Task: estimate the r2SCAN meta-GGA result for In2PBi [I-42d].
Answer: atomic volume 31.4 Å3/atom

Task: estimate the DFT (PBEsol) result for chalcopyrite magnesium silicon diphosphide [I$\bar{4}$2d] (uniaxial strain ε = -3% along [110]).
Answer: atomic volume 20.6 Å3/atom
Measurements on unstrained MgSiP2 (I-42d) find a volume of 20.65 Å³/atom (diffraction).

Q: What does MACE-MPA-0 (machine-learned potential) give for BaPtZn3 [Pm-3m]?
A: The atomic volume is 24.4 Å3/atom.

Q: What does PET-OMat-S (machine-learned potential) give for Ni$_2$CuAl [P4/mmm]?
A: The atomic volume is 11.5 Å3/atom.

Q: What does rVV10 give for tin antimonide (SnSb) [R3m]?
A: The atomic volume is 36.2 Å3/atom.
When SnSb (Fm-3m) is measured, the volume is 28.79 Å³/atom (diffraction).

Task: estimate the DFT (PBEsol) result for BaIn$_2$ [Imma].
Answer: atomic volume 31.2 Å3/atom

Q: What does r²SCAN+D3(BJ) give for 1T-hafnium(IV) telluride [P$\bar{3}$m1] ((0001)-plane biaxial strain: -1.2%)?
A: The atomic volume is 30.1 Å3/atom.

Task: estimate the rev-vdW-DF2 result for WNb$_2$S$_6$ [P$\bar{6}$m2] (at 1.5 GPa).
Answer: atomic volume 18.6 Å3/atom

Q: What does r2SCAN meta-GGA give for Hf$_2$TiVO$_8$ [C2/m]?
A: The atomic volume is 11.3 Å3/atom.

Task: estimate the DFT (PBEsol) result for Fe$_2$Pd$_7$ [P$\bar{6}$2m].
Answer: atomic volume 14.1 Å3/atom

Task: estimate the r²SCAN+D3(BJ) result for ordered GaI$_{0.5}$Br$_{0.5}$ [C2/m] ((001)-plane biaxial strain: -1.6%).
Answer: atomic volume 33.8 Å3/atom

Task: estimate the HSE06 hybrid DFT result for CoAuCu$_3$In [P3m1].
Answer: atomic volume 14.6 Å3/atom